DFT results

According to DFT (PBEsol), the point defect Ga(Sn) (site 1 of 2) in Ge9SiSn2 (P3m1) (substitution level 1/8) (remark: doubtful: the moment doesn't fit the electron count, so bands are partly filled on this k-mesh) has a total spin moment per cell of 0.524 μ_B and a maximum local spin moment of 0.024 μ_B. At the vdW-DF3-opt1 level, Pt2SSeSnTe4 (Cm) (remark: doubtful: it includes the strain energy of another functional's geometry) shows a formation enthalpy of -0.31 eV atom⁻¹. According to DFT (PBEsol), the neutral point defect V(In) in AuIn3S8Sn2 (R3m) (relative to the pure elements, supercell of 28 atoms) has a defect formation enthalpy ΔH_f of 2.11 eV. At the SOGGA level, the neutral point defect Ge(i) in Ge2MgSrZn2 (P-3m1) (24-atom simulation cell) shows an electronic density of states near the Fermi level (within about 0.4 eV) of 0.293 states/eV per atom. According to r2SCAN meta-GGA, a (11-20) film of Mg2Pd3Sb (about 9 Å thick (on the ordered crystal's own axes), with Cd for the outermost Mg) has an electron work function of 4.39 eV. At the DFT (PBEsol) level, the point defect Mn(Ge) in C11b Ge2Mo (substitution level 1/18) shows a substitution energy E_sub of 1.29 eV. At the PET-MAD-S 1.6 (machine-learned potential) level, an AlAs2In2N(11-20) slab (P3m1) (5.9 Å thick film) shows a γ_surf of 0.66 J/m². According to BEEF-vdW, the (100) surface of CoGe (Pnma) (8.0 Å film) has an electronic density of states near the Fermi level (within about 0.2 eV) of 0.852 states/eV per atom, a spin polarization near the Fermi level of -30.08 % and a maximum local spin moment of 1.178 μ_B. At the r2SCAN meta-GGA level, the (101) surface of Cu2O (P43212) (7.0 Å film) (remark: doubtful: the cells may differ in a second way, such as a distortion that only some of them made, so their differences needn't come from the stated change) shows a γ_surf of 0.32 J/m². According to HSE06+D3(BJ), the point defect As(Se) in Ga3InSeTe3 (P3m1) (substitution level 1/4) has a calculated max. energy gap near E_F of 0.626 eV and a calculated highest occupied to lowest unoccupied eigenvalue gap of 0.000 eV. According to HSE06 hybrid DFT, MoSe8Ta2W (P-6m2) has an electronic density of states near the Fermi level (within about 0.4 eV) of 0.298 states/eV per atom. At the r2SCAN+rVV10 level, the (11-20) surface of Ti2CSb (R-3m) (6.4 Å film) shows a γ_surf of 1.92 J/m². At the HISS level, GaLa3O (C2/m) shows a calculated band-gap energy of 0.00 eV. At the GW (G0W0@r2SCAN) level, Co substituting for S (site 3 of 3) in TiS3 (P21/m) (1 in 24) shows a calculated max. energy gap near E_F of 0.515 eV and a calculated highest occupied to lowest unoccupied eigenvalue gap of 0.515 eV. As measured, undoped TiS3 (P21/m) has a band gap of 1.07 eV (optical absorption). At the DFT (PBEsol) level, HfMoO8V2 (Cmm2) shows an isotropic aggregate V_P of 7.685 km/s, a transverse elastic wave velocity in the polycrystal of 4.055 km/s and a Debye characteristic temperature from elastic data of 613.3 K. At the HSE06 hybrid DFT level, Ag2GeTe4Zn (I-4) (remark: doubtful) shows a calculated max. energy gap near E_F of 0.868 eV. According to HSE06 hybrid DFT, the (110) surface of Tl2RuCl2Br4 (C2/m) (17.0 Å film) (remark: doubtful: this k-mesh is coarse for a metal) has an electron affinity (EA) of 5.57 eV. At the HISS level, the (110) surface of Hf5Co4Zn (P4/mmm) (8.9 Å film) (remark: doubtful: it includes the strain energy of another functional's geometry) shows a γ_surf of 2.35 J/m². At the HSE06 hybrid DFT level, an IrO4Ti(010) slab (Pmn21) (9.1 Å thick film) shows an electron work function of 6.64 eV. At the HSE06 hybrid DFT level, the (100) surface of Ba2MgAs2 (Cmc21) (4.5 Å film) shows an electron affinity (EA) of 1.29 eV. At the r2SCAN meta-GGA level, Co2FeNiPd (P-1) shows an electronic density of states near the Fermi level (within about 0.4 eV) of 0.836 states/eV per atom, a spin polarization near the Fermi level of -70.34 % and a maximum local spin moment of 2.914 μ_B. According to DFT-LDA, BrCl5MnTl2 (I4mm) has a formation enthalpy of -1.09 eV atom⁻¹. According to r2SCAN meta-GGA, an Al2CaPd4Y(11-20) slab (P-6m2) (10.8 Å thick film) has a γ_surf of 1.30 J/m². At the GAM level, Al2NbRhRu2 (P4mm) shows an electronic density of states near the Fermi level (within about 0.2 eV) of 0.494 states/eV per atom.